Calculated properties

When Ru4Mo3 [I4/mmm, #139] is calculated with DFT (PBEsol), the volume is 14.5 Å³/atom.

When AlGeTe3 [P-31m, #162] is calculated with rev-vdW-DF2, the volume is 29.9 Å³/atom.

When In2Ga2STe5 [Cm, #8] is calculated with SevenNet-l3i5 (machine-learned potential), the volume is 33.8 Å³/atom.

When Nb3Sn (Pm-3n) is measured, the volume is 18.33 Å³/atom (diffraction). We ran HSE06 hybrid DFT on cubic Nb3Sn and found that its volume is 18.5 Å³/atom.

We ran DFT (PBEsol) on Ga5NAs2Sb2 [R3m, #160] and found that its volume is 22.6 Å³/atom.

We ran DFT (PBEsol) on CaZrNb2O8 [I-4m2] and found that its volume is 13.7 Å³/atom.

When HfTi3S8 [R-3m] is calculated with r²SCAN+D3(BJ), the volume is 20.4 Å³/atom.

When FeCu3F7 [Cmmm] is calculated with r2SCAN meta-GGA, the volume is 11.8 Å³/atom.

We ran HSE06 hybrid DFT on Mg2TiSiN4 [Pmn21] (+0.5% biaxial strain in the (001) plane) and found that its volume is 11.5 Å³/atom.

When Nb2PtLi3 [Pmm2, #25] is calculated with r2SCAN meta-GGA, the volume is 16.1 Å³/atom.

We ran DFT (PBEsol) on BeCd6Se5Te2 [R3m, #160] and found that its volume is 28.2 Å³/atom.

We ran DFT (PBEsol) on Y3Pd2Al7 [R-3m] and found that its volume is 18.5 Å³/atom.

When Mo2InC [P63/mmc, #194] is calculated with PET-OMat-S (machine-learned potential), the volume is 14.8 Å³/atom.

We ran HISS on MnPt2Cd [P4/mmm] and found that its volume is 16.1 Å³/atom.

We ran SevenNet-l3i5 (machine-learned potential) on LiNa2F4 [Fd-3m, #227] and found that its volume is 13.5 Å³/atom.

We ran r²SCAN+SOC on Cu6Si [R-3m, #166] and found that its volume is 11.6 Å³/atom.

When Cu3NbSe4 [I-42m, #121] is calculated with DFT (PBEsol), the volume is 21.2 Å³/atom.

We ran DFT (PBEsol) on Mn2CoSi3 [Cmmm, #65] and found that its volume is 13.0 Å³/atom.

When monoclinic GdNbO4 is calculated with r2SCAN meta-GGA, the volume is 12.7 Å³/atom.

We ran EAM (force field) on Fe2PdNi5 [Pmmm, #47] and found that its volume is 11.7 Å³/atom.

When Ru5Ir [P4/mmm, #123] is calculated with MACE-MPA-0 (machine-learned potential), the volume is 14.1 Å³/atom.

We ran r2SCAN meta-GGA on Fe2Pd7 [P-62m] and found that its volume is 14.6 Å³/atom.

We ran PET-MAD-S 1.6 (machine-learned potential) on Ge2SnS2Te [P3m1, #156] and found that its volume is 25.2 Å³/atom.

When Y2RuPt3Si4 [P-4m2] is calculated with SevenNet-l3i5 (machine-learned potential), the volume is 17.2 Å³/atom.